Computed values

| formula | symmetry | case | method | remark | result | experiment |
|---|---|---|---|---|---|---|
| tetragonal Hf2GaBi3 | P-4m2 | 3 GPa | GGA-PBEsol | - | volume per atom 22.8 Å³/atom | - |
| B2 NiAl | Pm-3m | - | GGA-PBEsol | - | bulk modulus 174 GPa | bulk modulus 158 GPa |
| tetragonal CsKS | P42/mmc | - | PET-OMAD-S (machine-learned potential) | - | single-crystal elastic constant C44 0.38 GPa; Hill-averaged Poisson ratio 0.430; polycrystalline longitudinal sound velocity 2.629 km/s; transverse sound velocity vt of the polycrystalline aggregate 0.919 km/s; Debye temperature from elastic constants 92.02 K | - |
| orthorhombic Mn6AlGa2Si3 | Immm | - | r2SCAN meta-GGA | - | near-Fermi-level density of states (DOS, window half-width ≈ 0.4 eV) 0.457 states/eV per atom; spin polarisation near the Fermi level -24.40 %; maximum local spin moment 2.619 Bohr magnetons | - |
| tetragonal Cs2NaTaTe4 | I-42m | - | r2SCAN meta-GGA | - | formation energy from the elements -0.95 eV per atom | - |
| orthorhombic MgHgZnSe3 | Pmm2 | - | GGA-PBEsol | - | lowest ω_opt(Γ) (< 0 if imaginary) 22.90 1/cm; average lattice thermal conductivity at room temperature 1.870 W/m-K; mean κ_lat of the monoisotopic crystal at room temperature 1.905 W/m-K | - |
| tetragonal SrAl2S4 | I422 | - | GGA-PBEsol | - | effective mass of electrons 0.46 m_e | - |
| SrLuCo4Ge4 | Cmmm | - | HSEsol | - | calculated Eg 0.00 eV | - |
| rhombohedral Li4CuBr5 | R3m | - | PET-OMat-S (machine-learned potential) | - | lowest ω_opt(Γ) (< 0 if imaginary) 22.80 1/cm | - |
| MgPd2In3 | P6/mmm | - | PET-OMat-S (machine-learned potential) | - | volume per atom 21.8 Å³/atom | - |
| rhombohedral Ge2Si3C2 | R3m | 4 GPa | optB86b-vdW | - | near-Fermi-level density of states (DOS, window half-width ≈ 0.4 eV) 0.155 states/eV per atom | - |
| tetragonal Hf2TaInC | P4/mmm | - | SG4 | - | lowest ω_opt(Γ) (< 0 if imaginary) 91.32 1/cm | - |
| tetragonal Nb2TiNi | P4mm | - | r2SCAN meta-GGA | doubtful | mean magnitude of the group velocity on the Fermi surface 2.219 10⁵ m/s | - |
| tetragonal MgTaRh2 | P4/mmm | same cell size and shape as MgWRh2 | TM | - | near-Fermi-level density of states (DOS, window half-width ≈ 0.2 eV) 0.747 states/eV per atom; mean magnitude of the group velocity on the Fermi surface 5.265 10⁵ m/s | - |
| rhombohedral CaCoCu2 | R3m | - | SOGGA | - | formation energy from the elements 0.18 eV per atom | - |
| orthorhombic ordered GaAs0.5P0.5 | Cmmm | - | GGA-PBEsol | - | ω_max(Γ) of the simulation cell 379.8 1/cm; excess enthalpy over a mechanical mixture of P42/mnm GaAs and P42/mnm GaP 3.994 meV/atom | - |
| stannite Ag2CdSnSe4 | - | - | GAM | - | volume per atom 30.9 Å³/atom | - |
| monoclinic InGa2P2Bi | Cm | - | GGA-PBEsol | - | volume per atom 25.1 Å³/atom | - |
| tetragonal BaPbNb2N2O4 | I4mm | - | MACE-MPA-0 (machine-learned potential) | doubtful: it relaxed to a cell whose proportions differ from the given one's by over 8% | formation energy from the elements -1.89 eV per atom | - |
| orthorhombic WMoIrCo | Pmmm | under biaxial strain of +1.2% in the (001) plane | HSE06 hybrid DFT | without LO-TO splitting | highest phonon wavenumber at q = 0 (without LO–TO splitting) 228 1/cm | - |
| monoclinic ordered SnSe0.75S1.25 | Cm | - | HSE06+D3(BJ) | - | effective mass of electrons 0.47 m_e | - |
| rhombohedral Ba2BiTaO6 | R-3 | - | SevenNet-0+D3(BJ) (machine-learned potential) | - | volume per atom 16.0 Å³/atom | - |
| orthorhombic Cd2MgSeTe2 | Imm2 | - | r2SCAN0 | - | calculated Eg 2.75 eV | - |
| tetragonal CsRbK4Te2H2 | I4/mmm | -4.5% [110] uniaxial strain | GGA-PBEsol | - | calculated lowest direct band-gap energy E_dir 2.191 eV | - |